As measured, PdSe2 (Pbca) has a volume of 21.20 Å³/atom (diffraction). According to LDA, 1T-PdSe2 in P-3m1 has a volume of 18.8 Å³/atom.